| compound | space group | system | theory | remark | result | experimental value |
|---|---|---|---|---|---|---|
| AgCu2Al2 | R3m | Ga atom occupying an Al lattice site (GaAl) (next to 3 Ag, 6 Al and 3 Cu), 1 of 14 replaced | GGA-PBE | - | a-axis lattice constant 2.829 angstrom; unit-cell edge length c 31.89 angstrom; average bond length at the dopant site (12 nearest neighbors) 2.789 angstrom; per-atom volume change ΔV/V_0 0.180 % | - |
| Ti2VCN2 | Immm | - | GGA-PBEsol | - | a-axis lattice constant 2.968 angstrom; lattice parameter b 4.151 angstrom; unit-cell edge length c 8.918 angstrom; density 5.643 g cm⁻³; mean nearest-neighbour distance 2.075 angstrom; shortest interatomic distance 2.075 angstrom | - |
| ordered Hf0.5Zr0.25Ti0.25Se2 | P-3m1 | Bi atom occupying a Se lattice site (BiSe) (site 3 of 4), 12.5% Bi substitution | r2SCAN+D3(BJ) | - | a-axis lattice constant 3.674 angstrom; unit-cell edge length c 25.54 angstrom; average bond length at the dopant site (3 nearest neighbors) 3.148 angstrom; per-atom volume change ΔV/V_0 1.969 % | - |
| Pd6Au3In2Bi | Fmmm | Mg atom occupying an Au lattice site (MgAu) (next to 4 Bi and 8 Pd), 1 of 6 replaced | GGA-PBEsol | - | a-axis lattice constant 6.001 angstrom; lattice parameter b 5.999 angstrom; unit-cell edge length c 22.39 angstrom; average bond length at the dopant site (12 nearest neighbors) 2.905 angstrom; per-atom volume change ΔV/V_0 -0.067 % | - |
| MoSTe | Cm | - | PBE+D3(BJ) | - | a-axis lattice constant 13.47 angstrom; lattice parameter b 3.326 angstrom; unit-cell edge length c 9.895 angstrom | - |
| TaWMoN3 | P3m1 | Zr atom occupying a W lattice site (ZrW), 1 of 4 replaced | GGA-PBEsol | - | a-axis lattice constant 2.900 angstrom; unit-cell edge length c 8.547 angstrom; average bond length at the dopant site (6 nearest neighbors) 2.240 angstrom; per-atom volume change ΔV/V_0 1.309 % | - |
| Ba2ZrHfO6 | P4/mmm | - | r²SCAN | - | a-axis lattice constant 4.191 angstrom; unit-cell edge length c 8.383 angstrom; density 7.222 g cm⁻³; mean nearest-neighbour distance 2.265 angstrom; mean Hf–neighbor distance (6 nearest neighbors) 2.092 angstrom | - |
| rock-salt potassium iodide | - | Cl atom occupying an I lattice site (ClI), 1 of 16 replaced | GGA-PBE | - | a-axis lattice constant 7.143 angstrom; average bond length at the dopant site (6 nearest neighbors) 3.389 angstrom; per-atom volume change ΔV/V_0 -1.820 % | - |
| ordered Ge0.75Si0.25 | P-4m2 | Ga atom occupying a Si lattice site (GaSi), 1 of 8 replaced | GGA-PBE | - | a-axis lattice constant 4.028 angstrom; unit-cell edge length c 5.694 angstrom; average bond length at the dopant site (4 nearest neighbors) 2.473 angstrom; per-atom volume change ΔV/V_0 0.564 % | - |
| BiSbSeTe2 | R3m | - | PBE+D3(BJ) | - | a-axis lattice constant 4.244 angstrom; unit-cell edge length c 29.53 angstrom; density 7.191 g cm⁻³; mean nearest-neighbour distance 3.017 angstrom; average spacing between neighboring layers 9.842 angstrom | - |
| t-hafnium dioxide | - | - | r²SCAN | - | a-axis lattice constant 3.561 angstrom; unit-cell edge length c 5.174 angstrom | - |
| NaGe3P3 | Pmc21 | - | GGA-PBE | - | a-axis lattice constant 3.670 angstrom; lattice parameter b 8.499 angstrom; unit-cell edge length c 10.54 angstrom | a = 3.628, b = 8.407, c = 10.332 Å (93 K, diffraction, on the paper's own axes) |
| ordered Sn0.5Si0.25Ge0.25O2 | Immm | Bi atom occupying a Sn lattice site (BiSn), 25% Bi substitution | GGA-PBEsol | - | a-axis lattice constant 6.089 angstrom; lattice parameter b 6.445 angstrom; unit-cell edge length c 6.566 angstrom; average bond length at the dopant site (6 nearest neighbors) 2.149 angstrom; per-atom volume change ΔV/V_0 3.608 % | - |
| ordered Sc0.5Al0.5N | P3m1 | Mg atom occupying a Sc lattice site (MgSc), 1 of 9 replaced | GGA-PBE | - | a-axis lattice constant 3.317 angstrom; unit-cell edge length c 5.257 angstrom; average bond length at the dopant site (4 nearest neighbors) 2.067 angstrom; per-atom volume change ΔV/V_0 -0.482 % | - |
| Ga3As2P | I-4m2 | C substituting for As, 1 in 10 | r²SCAN | - | a-axis lattice constant 3.910 angstrom; unit-cell edge length c 16.48 angstrom; average bond length at the dopant site (4 nearest neighbors) 2.022 angstrom; per-atom volume change ΔV/V_0 -4.032 % | - |
| KNbO3 (potassium niobium oxide) | Pm | Hf atom occupying a Nb lattice site (HfNb), doped at 1 in 6, biaxially strained by +2.25% in the (001) plane | LDA | - | a-axis lattice constant 3.929 angstrom; lattice parameter b 4.036 angstrom; unit-cell edge length c 4.036 angstrom; average bond length at the dopant site (6 nearest neighbors) 2.074 angstrom; per-atom volume change ΔV/V_0 1.042 % | - |
| ordered NbAs0.5P0.5 | Imm2 | - | GGA-PBEsol | - | a-axis lattice constant 3.355 angstrom; lattice parameter b 3.402 angstrom; unit-cell edge length c 11.44 angstrom; density 7.418 g cm⁻³; mean nearest-neighbour distance 2.541 angstrom; shortest interatomic distance 2.515 angstrom | - |
| SnSb2Se2Te2 | R3m | - | r2SCAN+rVV10 | - | a-axis lattice constant 4.187 angstrom; unit-cell edge length c 41.31 angstrom; density 6.158 g cm⁻³; mean nearest-neighbour distance 2.903 angstrom; average spacing between neighboring layers 13.77 angstrom | - |
| CrOCl | - | sheet | GGA-PBEsol | - | a-axis lattice constant 3.160 angstrom; lattice parameter b 3.834 angstrom; mean nearest-neighbour distance 2.079 angstrom; thickness between the outermost atoms 5.041 angstrom; mean Cl–neighbor distance (2 nearest neighbors) 2.306 angstrom | - |
| AlB2-type MgB2 | P6/mmm | Fe substituting for Mg, 1 in 8 | GGA-PBE | - | a-axis lattice constant 3.053 angstrom; unit-cell edge length c 3.419 angstrom; average bond length at the dopant site (12 nearest neighbors) 2.396 angstrom; per-atom volume change ΔV/V_0 -4.089 % | - |
| Zr2AlN | P63/mmc | - | GGA-PBEsol | - | a-axis lattice constant 3.221 angstrom; unit-cell edge length c 14.30 angstrom; density 5.773 g cm⁻³; mean nearest-neighbour distance 2.427 angstrom; shortest interatomic distance 2.247 angstrom | - |
| ordered Zr3Co2Ge0.5Si2.5 | Cm | Sc atom occupying a Zr lattice site (ScZr) (site 6 of 6), 16.7% Sc substitution | GGA-PBEsol | - | a-axis lattice constant 9.857 angstrom; lattice parameter b 3.846 angstrom; unit-cell edge length c 12.93 angstrom; average bond length at the dopant site (15 nearest neighbors) 3.050 angstrom; per-atom volume change ΔV/V_0 0.033 % | - |
| SnSb (tin antimonide) | P63/mmc | - | GGA-PBE | - | a-axis lattice constant 4.273 angstrom; unit-cell edge length c 7.589 angstrom; density 6.656 g cm⁻³; mean nearest-neighbour distance 3.112 angstrom; mean Sn–neighbor distance (6 nearest neighbors) 3.112 angstrom | SnSb (B1, Fm-3m): density = 6.94 g/cm³ |
| AuSbTe2 | R3m | - | PBE+D3(BJ) | - | a-axis lattice constant 4.147 angstrom; unit-cell edge length c 21.38 angstrom | - |
| hcp elemental iron | P63/mmc | - | GGA-PBE | doubtful | a-axis lattice constant 2.458 angstrom; unit-cell edge length c 3.886 angstrom; density 9.123 g cm⁻³; mean nearest-neighbour distance 2.406 angstrom; shortest interatomic distance 2.406 angstrom | Fe (bcc, Im-3m): density = 7.8 g/cm³ |
| VN (vanadium mononitride) | P63/mmc | - | r²SCAN | - | a-axis lattice constant 2.749 angstrom; unit-cell edge length c 5.270 angstrom | - |
| cubic Laves phase yttrium dialuminide | - | - | GGA-PBEsol | - | a-axis lattice constant 7.808 angstrom | a = 7.863 Å (powder XRD) |
| Ga3AlO6 | Cm | - | GGA-PBEsol | - | a-axis lattice constant 12.15 angstrom; lattice parameter b 3.005 angstrom; unit-cell edge length c 5.773 angstrom; conventional unit-cell parameter β 104.0 deg | - |
| Zn2TeSe | P-4m2 | - | GGA-PBEsol | - | a-axis lattice constant 4.144 angstrom; unit-cell edge length c 5.838 angstrom | - |
| Hf6C5 | C2/m | - | r²SCAN | - | a-axis lattice constant 5.682 angstrom; lattice parameter b 9.822 angstrom; unit-cell edge length c 5.683 angstrom | - |
| NaLiO8Cl2 | Amm2 | - | GGA-PBE | - | a-axis lattice constant 6.983 angstrom; lattice parameter b 6.811 angstrom; unit-cell edge length c 6.920 angstrom; density 2.309 g cm⁻³; mean nearest-neighbour distance 1.595 angstrom; shortest interatomic distance 1.452 angstrom | - |
| ordered BaZr0.5Hf0.25Ti0.25O3 | I4mm | - | r²SCAN | - | a-axis lattice constant 8.284 angstrom; unit-cell edge length c 8.298 angstrom | - |